Computed values

| formula | symmetry | case | method | remark | V/N [Å^3/atom] | experiment |
|---|---|---|---|---|---|---|
| CuTa<sub>2</sub>P<sub>3</sub>F<sub>3</sub> | Cm | - | DFT (LDA) | - | 15.3 | - |
| In2GaAlO6 | P-6m2 | - | DFT (PBE) | - | 11.8 | - |
| InAlB2Sb4 | Cm | -2% biaxial strain in the (001) plane | DFT (PBEsol) | - | 23.9 | - |
| Cu2MnTiS4 | I-42m | - | DFT (PBE) | not the ground state | 19.8 | - |
| In5GaN6 | P3m1 | +3% biaxial strain in the (0001) plane | PET-OMat-S (machine-learned potential) | - | 16.0 | - |
| Ge<sub>2</sub>BiSb<sub>3</sub>Te<sub>8</sub> | Cm | external pressure of 1.5 GPa | DFT (PBE) | - | 29.8 | - |
| HfZr<sub>2</sub>MoN<sub>4</sub> | C2/m | - | DFT (r2SCAN) | - | 11.5 | - |
| chalcopyrite CdGeP2 | I-42d | +0.75% uniaxial strain along [100] | PET-MAD-S 1.6+D3(BJ) (machine-learned potential) | - | 22.2 | unstrained CdGeP2 (I-42d): volume 22.15 Å³/atom (diffraction) |
| La<sub>4</sub>N<sub>2</sub>O<sub>3</sub> | P-6m2 | - | PET-OMat-S (machine-learned potential) | - | 18.3 | - |
| zirconium diantimonide | Fddd | - | PET-OMAD-S (machine-learned potential) | - | 22.5 | ZrSb2 (Pnnm): volume 24.13 Å³/atom (diffraction) |
| VMoSiN | R3m | at 1.5 GPa | DFT (PBEsol) | - | 11.4 | - |
| Ge5Sn | P3m1 | - | LAK | - | 26.4 | - |
| Ti2Nb5 | C2/m | - | DFT (PBE) | - | 17.9 | - |
| L10 CoPt | P4/mmm | non-spin-polarized | DFT (PBE) | - | 13.0 | CoPt (P4/mmm): volume 13.34 Å³/atom (diffraction) |
| RhCo3 | P-6m2 | - | DFT (PBEsol) | - | 11.3 | - |
| GaScO<sub>3</sub> | Cm | - | MACE-MPA-0 (machine-learned potential) | - | 12.1 | - |
| PbSrRu2O6 | Amm2 | - | revPBE | - | 12.8 | - |
| Cs2Sn2Cl3Br3 | P4mm | +1.6% uniaxial strain along [100] | DFT (PBE) | - | 38.8 | - |
| Zn<sub>3</sub>O<sub>2</sub>Te | Imm2 | - | MACE-MPA-0 (machine-learned potential) | - | 16.4 | - |
| TaVSi<sub>2</sub> | R-3m | - | DFT (PBEsol) | - | 15.4 | - |
| GaAlAs<sub>2</sub> | P3m1 | - | DFT (PBEsol) | - | 22.8 | - |
| TaCu | P4/mmm | - | DFT (r2SCAN) | - | 14.9 | - |
| MoCrGe<sub>2</sub>S<sub>2</sub> | P2/m | - | DFT (PBEsol) | - | 17.1 | - |
| gallium sesquisulfide | R-3c | - | DFT (PBEsol) | - | 18.2 | Ga2S3 (Cc): volume 21.34 Å³/atom (294 K, diffraction) |
| Hf<sub>2</sub>ZrCN | R3m | ε<sub>biax</sub> = -0.5% in the (0001) plane | DFT (PBEsol) | - | 14.3 | - |
| CsCl-type CsI | Pm-3m | - | DFT (r2SCAN) | - | 49.1 | volume 47.62 Å³/atom (diffraction) |
| wurtzite indium(III) nitride | - | ε<sub>biax</sub> = +2.4% in the (0001) plane | DFT (PBE) | - | 16.6 | unstrained InN (P63mc): volume 15.39 Å³/atom (diffraction) |
| ScAlN<sub>2</sub> | R-3m | - | SevenNet-l3i5 (machine-learned potential) | - | 9.9 | - |
| Cd<sub>4</sub>HfSnO<sub>8</sub> | P2/m | - | DFT (PBEsol) | - | 12.8 | - |
| Pb<sub>3</sub>Ti<sub>2</sub>SnO<sub>9</sub> | P4mm | ε<sub>biax</sub> = +1% in the (100) plane | DFT (PBEsol) | - | 13.0 | - |
| NbZrO4 | P-4m2 | -1.5% biaxial strain in the (110) plane | MACE-MPA-0 (machine-learned potential) | - | 11.1 | - |
| Al4PN3 | P-43m | - | DFT (r2SCAN) | - | 12.6 | - |